Simulation summary

According to GFN1-xTB (tight binding), zinc-blende GaN in F-43m (-2.4% biaxial strain in the (001) plane) has a volume of 13 Å³/atom. As measured, unstrained GaN (P63mc) has a volume of 11.52 Å³/atom (diffraction).

According to PBE+U, EuPd2Bi2 in P4/nmm has a net moment of 0.0 μB/atom.

At the SevenNet-0 (machine-learned potential) level, tetragonal platinous sulfide ((001) biaxial strain, ε = -2%) (remark: without LO-TO splitting) shows a top optical phonon of 376 cm-1.

According to PBE, GeSiS4 in I-4, #82 (+3% uniaxial deformation along [001], cell otherwise fixed) (remark: without LO-TO splitting) has a top optical phonon of 499 cm-1.